Simulation summary

TiBr₂ (space group P3̄m1, No. 164) by r²SCAN+U+rVV10 => mean atomic volume 27.2 Å3/atom
A15 Nb₃Pb (space group Pm3̄n, No. 223) by PET-OMat (a learned potential that was trained on PBE), at its own relaxed structure and not DFT's => enthalpy of formation 0.11 eV/atom [observed: formation enthalpy = -41.6 kJ/mol (high-temperature direct synthesis calorimetry)]
chalcopyrite MgSiP₂ by DFT (PBE) => calculated direct band gap 1.38 eV [observed: band gap = 2.03 eV (chalcopyrite)]
CsPbI₂Br (space group Pnma, No. 62) by optB88-vdW => lattice constant a 9.080 Å, b-axis lattice constant 11.685 Å, c lattice constant 8.483 Å
L12 FePd3 (space group Pm-3m) by optB88-vdW => net spin moment 1.06 μB/atom [observed: saturation moment per atom = 1.06 μB (Cu3Au type, 300 K)]
spinel HgIn₂S₄ by LAK => lattice constant a 11.078 Å [observed: a = 10.812 Å (spinel)]
zinc-blende CuBr by B3LYP => low-frequency dielectric constant 7.7 [observed: static permittivity = 7.9 (300 K)]
anti-ReO3 Cu₃N by r²SCAN+D3 (remark: without LO-TO splitting) => highest phonon wavenumber at q = 0 (without LO–TO splitting) 687 cm⁻¹ [observed: Cu3N (cubic anti-ReO3, Pm-3m): highest zone-centre phonon = 629.1 cm⁻¹ (film, FTIR reflectivity and transmissivity)]
GdB₆ (space group Pm3̄m, No. 221) by BEEF-vdW (remark: in its own antiferromagnetic order) => net spin moment 0.00 μB/atom
TiCl₄ (space group P2₁/c, No. 14) by r²SCAN+D4 => mean atomic volume 29.8 Å3/atom [observed: volume = 29.62 Å³/atom (150 K, diffraction)]
Ta4AlC3 (space group P63/mmc) by r²SCANh (remark: without LO-TO splitting) => highest phonon wavenumber at q = 0 (without LO–TO splitting) 722 cm⁻¹ [observed: highest zone-centre phonon = 685 cm⁻¹ (α, highest Raman-active mode, E1g, Raman spectroscopy)]
SbSeI (space group Pnma) by PBE0 => enthalpy of formation -0.34 eV/atom [observed: formation enthalpy = -22.3 kcal/mol, or -0.322 eV/atom (vapour pressure measurement)]